{"formula": "KScIn₂F₆", "sg": "Fm-3m", "xc": "DFT-r2SCAN", "volume [Å³ per atom]": 18.3}
{"formula": "NaZnAs", "sg": "Pnma", "xc": "DFT-r2SCAN", "volume [Å³ per atom]": 19.2}
{"formula": "GeTa₂Te₆", "sg": "C2/m", "xc": "r²SCAN+rVV10", "volume [Å³ per atom]": 29.9}
{"formula": "Sn2GeSi", "sg": "P2/m", "xc": "DFT-r2SCAN", "volume [Å³ per atom]": 29.0}
{"formula": "NaTi₂Ge₂NOF₁₈", "sg": "P1", "xc": "DFT-r2SCAN", "volume [Å³ per atom]": 13.2}
{"formula": "Ni2SiO5", "sg": "P-1", "xc": "r²SCAN+U", "volume [Å³ per atom]": 9.7}
{"formula": "SrCuF4", "sg": "I4/mcm", "xc": "DFT-r2SCAN", "volume [Å³ per atom]": 14.1, "experiment": "volume 14.16 Å³/atom (diffraction)"}
{"formula": "half-Heusler ZrPtPb", "xc": "DFT-r2SCAN", "volume [Å³ per atom]": 22.5}
{"formula": "K₃TlSc₂S₆", "sg": "P-3m1", "xc": "DFT-HSE06", "volume [Å³ per atom]": 23.8}
{"formula": "ZnGeSiO5", "sg": "Pcca", "xc": "DFT-r2SCAN", "volume [Å³ per atom]": 11.3}
{"formula": "CaMnAl₂O₆", "sg": "P3₁12", "xc": "r²SCAN+U", "volume [Å³ per atom]": 11.4}
{"formula": "Ir₂O₃F", "sg": "P2/m", "xc": "DFT-r2SCAN", "volume [Å³ per atom]": 12.2}
{"formula": "MgSc₂Te₄", "sg": "C2/m", "xc": "r²SCAN+rVV10", "volume [Å³ per atom]": 29.1}
{"formula": "SrScO", "sg": "P4/nmm", "xc": "DFT-r2SCAN", "volume [Å³ per atom]": 20.4}
{"formula": "Pt₃Zn₅Sn₂", "sg": "P-6m2", "xc": "DFT-r2SCAN", "volume [Å³ per atom]": 17.1}
{"formula": "NaNbO₃", "sg": "P6₃/mmc", "xc": "DFT-r2SCAN", "volume [Å³ per atom]": 13.7, "experiment": "NaNbO3 (Pbcm): volume 11.88 Å³/atom (diffraction)"}
{"formula": "Cr₅Ge", "sg": "Immm", "xc": "DFT-r2SCAN", "volume [Å³ per atom]": 13.1}
{"formula": "Mn₅AgAs₂", "sg": "Amm2", "xc": "r²SCAN+rVV10", "volume [Å³ per atom]": 15.7}
{"formula": "Ti₄C", "sg": "Cmmm", "xc": "DFT-r2SCAN", "volume [Å³ per atom]": 15.1}
{"formula": "Sc₁₆IrZnGa₆Al₈", "sg": "Fm-3m", "xc": "DFT-PBEsol", "volume [Å³ per atom]": 18.2}
{"formula": "SrF₂", "sg": "P4/nmm", "xc": "DFT-r2SCAN", "volume [Å³ per atom]": 15.0, "experiment": "SrF2 (Fm-3m): volume 16.26 Å³/atom (diffraction)"}
{"formula": "ScC₃Bi₄", "sg": "P4/mmm", "xc": "r²SCAN+rVV10", "volume [Å³ per atom]": 26.4}
{"formula": "Nb3N4", "sg": "P63/m", "xc": "DFT-r2SCAN", "volume [Å³ per atom]": 11.4}
{"formula": "Si₃B₄", "sg": "P-1", "xc": "DFT-r2SCAN", "volume [Å³ per atom]": 12.7}
{"formula": "Ba2CrNb4O9", "sg": "Pmmm", "xc": "DFT-r2SCAN", "volume [Å³ per atom]": 12.9}
{"formula": "SmAuAl₃", "sg": "I4mm", "xc": "DFT-r2SCAN", "volume [Å³ per atom]": 19.8}
{"formula": "Sn2Nb2O5", "sg": "P21", "xc": "r²SCAN+rVV10", "volume [Å³ per atom]": 16.5}
{"formula": "HfSi₃", "sg": "I4/mmm", "xc": "DFT-r2SCAN", "volume [Å³ per atom]": 17.5}
{"formula": "LaAlO₃", "sg": "P-1", "xc": "DFT-r2SCAN", "volume [Å³ per atom]": 15.2, "experiment": "LaAlO3 (Pm-3m): volume 11.08 Å³/atom (diffraction)"}
{"formula": "Ag3GaSiO5", "sg": "P21/c", "xc": "DFT-r2SCAN", "volume [Å³ per atom]": 13.7}
{"formula": "SiSeF₈", "sg": "I-4", "xc": "r²SCAN+rVV10", "volume [Å³ per atom]": 15.1}
{"formula": "Co₄Si₃", "sg": "R3c", "xc": "DFT-r2SCAN", "volume [Å³ per atom]": 10.9}